Simulation summary

Task: estimate the DD-RSH-CAM with spin-orbit coupling result for AlLiTe2 [I-42d].
Answer: calculated energy band gap 3.36 eV

Task: estimate the HSE06 result for NaNbO(P2O7) [P21/c].
Answer: calculated energy band gap 5.11 eV

Task: estimate the HSE06 result for Bi3Ba5F [I4/mcm].
Answer: calculated energy band gap 1.00 eV

Q: What does HSE06 give for MgMn2SnO6 [R3]?
A: The calculated energy band gap is 1.24 eV.

Task: estimate the HSE06 result for ScRbF4 [Cmcm].
Answer: calculated energy band gap 8.55 eV

Task: estimate the DD-r²SCANH with spin-orbit coupling result for ordered InTe0.5Se0.5 [R3m].
Answer: calculated energy band gap 1.10 eV

Q: What does DD-RSH-CAM with spin-orbit coupling give for SnMgAsP [I212121]?
A: The calculated energy band gap is 1.81 eV.

Q: What does r2SCAN give for ordered Sc0.25Al0.75N [Pmn21]?
A: The calculated energy band gap is 4.21 eV.

Task: estimate the r2SCAN result for Nb2SiC [P63/mmc].
Answer: calculated energy band gap 0.00 eV

Task: estimate the HSE06 result for SnSe2 [Fd-3m].
Answer: calculated energy band gap 1.02 eV
Experiment gives SnSe2 (P-3m1) a band gap of 1.0 eV.

Task: estimate the DD-r²SCANH with spin-orbit coupling result for ordered Mg0.75Cd0.25Te [P-43m].
Answer: calculated energy band gap 3.09 eV
When Mg0.75Cd0.25Te (alloy, F-43m) is measured, the band gap is 2.8 eV (film).

Task: estimate the r2SCAN result for TaTmB4 [Pbam] (remark: 4f levels left out).
Answer: calculated energy band gap 0.00 eV

Task: estimate the r2SCAN result for Ba2CaWO6 [I4/m].
Answer: calculated energy band gap 3.33 eV
Measurements on Ba2CaWO6 (I4/m) find an optical gap of 3.6 eV (at room temperature, from the onset of optical absorption).

Q: What does HSE06 give for half-Heusler PtScSb?
A: The calculated energy band gap is 0.94 eV.

Q: What does HSE06 give for MnBaPF [P4/nmm]?
A: The calculated energy band gap is 1.91 eV.

Q: What does HSE06 give for double perovskite AgCs2AsCl6?
A: The calculated energy band gap is 2.06 eV.

Q: What does r2SCAN give for BaCaAg3 [Cmcm]?
A: The calculated energy band gap is 0.00 eV.

Task: estimate the HSE06 result for wurtzite AlN [P63mc].
Answer: calculated energy band gap 5.62 eV
Experiment gives AlN (P63mc) a band gap of 6.02 eV (298 K, direct).

Q: What does HSE06 give for Co2V2O7 [P21/c]?
A: The calculated energy band gap is 3.26 eV.

Q: What does HSE06 give for orthorhombic MgGeN2 [Pna21]?
A: The calculated energy band gap is 4.15 eV.
Experiment gives MgGeN2 (Pna21) a band gap of 4.28 eV (film, optical transmittance).

Task: estimate the an optimally tuned hybrid result for pyrochlore Ti2Sm2O7 (remark: 4f levels left out).
Answer: calculated energy band gap 4.78 eV
In the lab, it shows an optical gap of 3.8 eV (pyrochlore, powder, 298 K, direct, UV-visible absorption Tauc plot).

Q: What does an optimally tuned hybrid with spin-orbit coupling give for SrSiF6 [R-3m]?
A: The calculated energy band gap is 13.73 eV.

Q: What does HSE06 give for ordered Hf0.75Zr0.25O2 [I-42m]?
A: The calculated energy band gap is 6.16 eV.

Q: What does HSE06 give for rocksalt MgSe?
A: The calculated energy band gap is 2.65 eV.
In the lab, MgSe (zincblende, F-43m) shows a band gap of 4.0 eV.

Q: What does HSE06 give for zincblende BeO?
A: The calculated energy band gap is 8.68 eV.
When BeO (P63mc) is measured, the band gap is 10.6 eV.

Task: estimate the HSE06 result for Ca3Si2O7 [P21/c].
Answer: calculated energy band gap 6.17 eV

Q: What does r2SCAN give for ZnTeO4 [Pbcn]?
A: The calculated energy band gap is 1.83 eV.

Q: What does r2SCAN give for La5Ge5Si2 [Cmcm]?
A: The calculated energy band gap is 0.00 eV.

Task: estimate the r2SCAN result for Sr3Sc2Ge3O12 [Ia-3d].
Answer: calculated energy band gap 4.04 eV

Q: What does HSEsol give for Mg2In2Se4S [P-3m1]?
A: The calculated energy band gap is 1.64 eV.

Q: What does TASK give for InOF [Fddd]?
A: The calculated energy band gap is 3.27 eV.

Q: What does HSE06 give for In4SeS5 [Pmmn]?
A: The calculated energy band gap is 1.26 eV.